DFT-PBE gives monoclinic Ga<sub>3</sub>PAs<sub>2</sub> in Cm, no. 8 (uniaxial [010] strain of -1%) (remark: without LO-TO splitting) a maximum zone-center phonon frequency (no LO-TO splitting) of 343 cm⁻¹.

MACE-MPA-0 (machine-learned potential) gives tetragonal Ti<sub>2</sub>KCP in P4mm, no. 99 (-1.5% isotropic strain within the (110) plane) (remark: without LO-TO splitting) a maximum zone-center phonon frequency (no LO-TO splitting) of 430 cm⁻¹.

DFT-r2SCAN predicts that CaAuAs in P63/mmc (+2% biaxial strain in the (10-10) plane) (remark: without LO-TO splitting) has a maximum zone-center phonon frequency (no LO-TO splitting) of 204 cm⁻¹.

DFT (LDA) predicts that hexagonal AlBNP in P-6m2, no. 187 (under +4.5% shear between [1-100] and [11-20]) (remark: without LO-TO splitting) has a maximum zone-center phonon frequency (no LO-TO splitting) of 1057 cm⁻¹.

DFT-PBE gives orthorhombic ordered Sn<sub>0.5</sub>Ge<sub>0.5</sub>O<sub>2</sub> in Pnc2, no. 30 (remark: without LO-TO splitting) a maximum zone-center phonon frequency (no LO-TO splitting) of 717 cm⁻¹.

SevenNet-0 (machine-learned potential) predicts that ScHf2Nb in Pmm2 (remark: doubtful: it relaxed to a cell whose proportions differ from the given one's by over 8%; without LO-TO splitting) has a maximum zone-center phonon frequency (no LO-TO splitting) of 139 cm⁻¹.

SevenNet-0 (machine-learned potential) gives orthorhombic PdCo<sub>3</sub>Si<sub>8</sub> (palladium cobalt silicide) in Cmmm, no. 65 (remark: without LO-TO splitting) a maximum zone-center phonon frequency (no LO-TO splitting) of 375 cm⁻¹.

DFT-r2SCAN predicts that cubic intermetallic ThPb<sub>3</sub> in Pm-3m, no. 221 (remark: without LO-TO splitting) has a maximum zone-center phonon frequency (no LO-TO splitting) of 103 cm⁻¹.

MACE-MPA-0 (machine-learned potential) gives rhombohedral lithium bismuthate in R-3c, no. 167 (at the lattice parameters of LiNbO<sub>3</sub>) (remark: without LO-TO splitting) a maximum zone-center phonon frequency (no LO-TO splitting) of 719 cm⁻¹.

SevenNet-l3i5 (machine-learned potential) gives rhombohedral Fe<sub>3</sub>AlO<sub>6</sub> (iron aluminum oxide) in R3, no. 146 (remark: without LO-TO splitting) a maximum zone-center phonon frequency (no LO-TO splitting) of 638 cm⁻¹.

SevenNet-0 (machine-learned potential) predicts that monoclinic ordered Sn<sub>0.25</sub>Ge<sub>0.25</sub>Si<sub>0.5</sub>O<sub>2</sub> in C2, no. 5 (remark: without LO-TO splitting) has a maximum zone-center phonon frequency (no LO-TO splitting) of 1050 cm⁻¹.

DFT-r2SCAN gives vacancy-ordered double perovskite Rb2TeCl6 in Fm-3m (remark: without LO-TO splitting) a maximum zone-center phonon frequency (no LO-TO splitting) of 292 cm⁻¹. Experimentally, Rb2TeCl6 (Fm-3m) has a highest zone-centre phonon of 300 cm⁻¹ (powder, Raman).

PBE+D3 predicts that rhombohedral AuSbSSe in R3m, no. 160 (remark: without LO-TO splitting) has a maximum zone-center phonon frequency (no LO-TO splitting) of 379 cm⁻¹.

SevenNet-0 (machine-learned potential) gives B1 calcium selenide (at p = 0.5 GPa) (remark: without LO-TO splitting) a maximum zone-center phonon frequency (no LO-TO splitting) of 151 cm⁻¹. In experiments on CaSe (Fm-3m) at ambient pressure, the highest zone-centre phonon is 168 cm⁻¹ (single crystal, infrared reflection).

MACE-MPA-0 (machine-learned potential) gives Hf3SiGe2O12 in P2 (remark: without LO-TO splitting) a maximum zone-center phonon frequency (no LO-TO splitting) of 962 cm⁻¹.

RPBE predicts that tetragonal ordered InP<sub>0.5</sub>As<sub>0.5</sub> in P-4m2, no. 115 (remark: without LO-TO splitting) has a maximum zone-center phonon frequency (no LO-TO splitting) of 274 cm⁻¹.

MACE-MPA-0 (machine-learned potential) predicts that L12 Pt<sub>3</sub>Ti (-1.2% isotropic strain within the (001) plane) (remark: without LO-TO splitting) has a maximum zone-center phonon frequency (no LO-TO splitting) of 192 cm⁻¹.

DFT-PBEsol predicts that HfO2 in P42/mnm (on the lattice of TiO2) (remark: without LO-TO splitting) has a maximum zone-center phonon frequency (no LO-TO splitting) of 1023 cm⁻¹. Experiment gives unstrained HfO2 (P21/c) a highest zone-centre phonon of 773 cm⁻¹ (Raman scattering).

PET-OMAD-S (machine-learned potential) predicts that orthorhombic GaBa<sub>2</sub>PO<sub>6</sub> in Pmm2, no. 25 (remark: without LO-TO splitting) has a maximum zone-center phonon frequency (no LO-TO splitting) of 943 cm⁻¹.

DFT-PBE predicts that tetragonal hafnium silicon selenide in P4/nmm, no. 129 (remark: without LO-TO splitting) has a maximum zone-center phonon frequency (no LO-TO splitting) of 334 cm⁻¹.

EAM (force field) predicts that hcp gold (under +5.4% shear between [1-100] and [0001]) (remark: without LO-TO splitting) has a maximum zone-center phonon frequency (no LO-TO splitting) of 115 cm⁻¹.

PET-OMat-S (machine-learned potential) gives α-cristobalite silica in P4<sub>1</sub>2<sub>1</sub>2, no. 92 (remark: without LO-TO splitting) a maximum zone-center phonon frequency (no LO-TO splitting) of 1176 cm⁻¹. Experimentally, SiO2 (P41212) has a highest zone-centre phonon of 1196 cm⁻¹ (powder, infrared spectroscopy).

MACE-MPA-0 (machine-learned potential) gives an ultrathin sheet of Sn<sub>2</sub>GeCdO<sub>4</sub> (at the lattice parameters of Sn<sub>2</sub>GeZnO<sub>4</sub>) (remark: without LO-TO splitting) a maximum zone-center phonon frequency (no LO-TO splitting) of 528 cm⁻¹.

PBE+D3(BJ) predicts that monoclinic ScAgI<sub>4</sub> (scandium silver iodide) in P2/m, no. 10 (remark: without LO-TO splitting) has a maximum zone-center phonon frequency (no LO-TO splitting) of 231 cm⁻¹.

DFT-PBEsol predicts that tetragonal Th<sub>2</sub>SbN<sub>2</sub> in I4/mmm, no. 139 (-3% biaxial (001) strain at constant perpendicular cell length) (remark: without LO-TO splitting) has a maximum zone-center phonon frequency (no LO-TO splitting) of 599 cm⁻¹.

DFT-PBEsol gives tetragonal aluminum antimonide in P4/mmm, no. 123 (remark: without LO-TO splitting) a maximum zone-center phonon frequency (no LO-TO splitting) of 172 cm⁻¹. In experiments on AlSb (F-43m), the highest zone-centre phonon is 319 cm⁻¹ (infrared reststrahlen reflectivity).

SevenNet-l3i5 (machine-learned potential) gives CSiO4 in I41md (remark: without LO-TO splitting) a maximum zone-center phonon frequency (no LO-TO splitting) of 2543 cm⁻¹.

PET-OMat-S (machine-learned potential) gives rhombohedral Bi<sub>2</sub>MnFeO<sub>6</sub> (bismuth manganese iron oxide) in R3, no. 146 (remark: without LO-TO splitting) a maximum zone-center phonon frequency (no LO-TO splitting) of 545 cm⁻¹.

MEAM (force field) gives SiC in R-3m (+1.6% uniaxial strain along [11-20], other dimensions held) (remark: without LO-TO splitting) a maximum zone-center phonon frequency (no LO-TO splitting) of 1494 cm⁻¹. Experiment gives unstrained SiC (3-layer polytype, F-43m) a highest zone-centre phonon of 795 cm⁻¹ (Raman).

MACE-MPA-0 (machine-learned potential) gives monoclinic Fe<sub>2</sub>PdNiB<sub>4</sub> (iron palladium nickel boride) in Pm, no. 6 (remark: without LO-TO splitting) a maximum zone-center phonon frequency (no LO-TO splitting) of 679 cm⁻¹.

PET-OMat-S (machine-learned potential) gives cubic intermetallic TiCo in Pm-3m, no. 221 (-1.5% isotropic strain within the (001) plane) (remark: without LO-TO splitting) a maximum zone-center phonon frequency (no LO-TO splitting) of 226 cm⁻¹.

DFT-PBEsol gives cubic intermetallic AuAlGa in F-43m, no. 216 (remark: without LO-TO splitting) a maximum zone-center phonon frequency (no LO-TO splitting) of 232 cm⁻¹.